First-principles data

Q: What does PBEsol give for the (010) surface of diaspore (HAlO$_2$) in Pnma, #62 (5.7 Å thick layer)?
A: The electron affinity is 2.81 eV.

Q: What does PBE+D3(BJ)-ATM give for WZ aluminum arsenide(11$\bar{2}$0) surface (8.0 Å thick layer)?
A: The electron affinity is 3.82 eV.
In experiments on AlAs (F-43m), the electron affinity is 3.56 eV.

Task: estimate the HSE06@PBE result for the (110) surface of CsRbPtCl6 in F-43m (3.7 Å film).
Answer: electron affinity 4.04 eV

Task: estimate the HSE06@PBE result for orthorhombic Ga$_4$AlPAs$_4$(100) surface in Imm2, #44 (6.0 Å thick layer).
Answer: electron affinity 4.64 eV

Q: What does PBE give for quartz-type germania(0001) surface (5.8 Å thick layer)?
A: The electron affinity is 6.16 eV.

Task: estimate the HSE06@PBE result for trigonal SrCd$_2$P$_2$(0001) surface in P$\bar{3}$m1, #164 (7.3 Å thick layer).
Answer: electron affinity 3.22 eV

Q: What does PBE give for rhombohedral ScAlN$_2$(11$\bar{2}$0) surface in R3m, #160 (11.5 Å thick layer)?
A: The electron affinity is 2.23 eV.

Task: estimate the r2SCAN result for orthorhombic PdSeS(100) surface in Pca2$_1$, #29 (11.7 Å thick layer).
Answer: electron affinity 4.65 eV

Task: estimate the rSCAN result for a (11-20) film of ZnSiCS (about 8 Å thick (on the ordered crystal's own axes), with Te for the outermost S).
Answer: electron affinity 3.88 eV

Task: estimate the vdW-DF2 result for trigonal InGaN$_2$(11$\bar{2}$0) surface in P3m1, #156 (6.7 Å thick layer).
Answer: electron affinity 4.85 eV

Task: estimate the PBEsol result for the (110) surface of titanium dioxide(B) (3.6 Å thick layer).
Answer: electron affinity 4.36 eV
When TiO2 (phase not stated) is measured, the electron affinity is 4.8 eV (single crystal, (110) face, derived from measured work function minus bulk Fermi level depth, UPS and conductivity).

Task: estimate the PBEsol+D3(BJ) result for the (11-20) surface of CdHgTe2 in P3m1 (9.2 Å film).
Answer: electron affinity 3.80 eV

Task: estimate the r2SCAN result for the (001) surface of cubic tin disulfide (SnS$_2$) in Fd$\bar{3}$m, #227 (10.4 Å thick layer).
Answer: electron affinity 4.98 eV
Experimentally, SnS2 (2H polytype, hexagonal layered, P-3m1) has an electron affinity of 4.16 eV (single crystal, (001) face, 300 K, IPES and XPS secondary electron cut-off).

Task: estimate the PBEsol result for a (110)-oriented film of PbSnTe$_2$ (~10 Å thick ({100} of the parent cubic lattice), outermost Sn replaced by Ge).
Answer: electron affinity 4.20 eV

Q: What does r2SCAN give for delafossite copper indium oxide(11$\bar{2}$0) surface (8.4 Å thick layer)?
A: The electron affinity is 4.02 eV.

Task: estimate the PBE result for the (001) surface of HfZrO4 in P21/c (8.0 Å film).
Answer: electron affinity 2.95 eV